Computed values

crystal; symmetry; system; method; remark; result; measured
W2Si; I4/mcm; -; PET-OMat-S (machine-learned potential); -; volume 15 A^3/atom; -
PtNi3Si4; P21; +4.5% uniaxial strain along [001]; DFT-PBE; -; "longest Si bond length in the first coordination shell 2.874 Å; average transverse strain -1.796 %"; -
FeBi; Cmcm; -; DFT-PBE; not the ground state; "density of states within about 0.4 eV of the Fermi energy 1.226 states/eV per atom; largest local magnetic moment (spin contribution) 2.291 μ_B"; -
ZrBi2PbO6; R3; R3 site ordering, fraction of unlike pairs = 20%; DFT-PBE; doubtful: it includes the strain energy of another functional's geometry; ΔE relative to the R3 ordered structure (100% unlike pairs) 13.93 meV atom⁻¹; -
Pd2Ir2GeSi3; Pm; -; PET-OMat-S (machine-learned potential); -; softest optical mode frequency at q = 0 (negative if unstable) 81.43 1/cm; -
NaFeO2; R-3m; no spin; DFT (LDA); -; "lattice constant a 2.877 Å; lattice constant c 15.01 Å; volumetric mass density 5.130 g/cm3; nearest-neighbor distance averaged over all atoms 2.002 Å"; "NaFeO2 (F5_1 type, R-3m): a = 3.03, c = 15.96 Å; NaFeO2 (phase not stated): density 4.05 g/cm³"
orthorhombic SiSe2; Ibam; +1% biaxial strain in the (100) plane; r2SCAN+D3(BJ); -; volume 28 A^3/atom; unstrained SiSe2 (Ibam): volume 28.28 Å³/atom (diffraction)
In3GaAs3Bi; Amm2; -; MACE-MPA-0 (machine-learned potential); -; E_form -0.1 eV atom⁻¹; -
Pd7Eu3C2; R-3m; -; PBE+U; -; volume 18 A^3/atom; -
SnPbSeTe; P4/mmm; biaxial ε∥ = -3%, (001) plane; DFT-PBE; -; "E_strain 23.79 meV atom⁻¹; mean in-plane normal stress in the tension-positive convention -4.296 GPa"; -
ZnMgO2; P-4m2; 5 GPa; DFT-PBEsol; -; "lattice constant a 3.222 Å; lattice constant c 4.408 Å; volumetric mass density 4.416 g/cm3; nearest-neighbor distance averaged over all atoms 1.948 Å; minimum first-shell coordination distance d_min of O 1.944 Å; longest O bond length in the first coordination shell 1.960 Å"; -
Zr3HfO8; Amm2; 5 GPa; DFT-PBE; -; CBM effective mass 0.83 m_e; -
CuSn3; C2/m; at 4 GPa; DFT (LDA); -; volume 21 A^3/atom; -
NaLiMg2F6; Amm2; at 2.5 GPa; MS2; -; calculated direct band gap 7.845 eV; -
InGe; I-4m2; -; DFT-PBEsol; -; density of states within about 0.2 eV of the Fermi energy 0.484 states/eV per atom; -
NbLa3O7; Cmcm; ε_[100] = -2.4%, uniaxial; DFT-r2SCAN; doubtful; CBM effective mass 1.45 m_e; -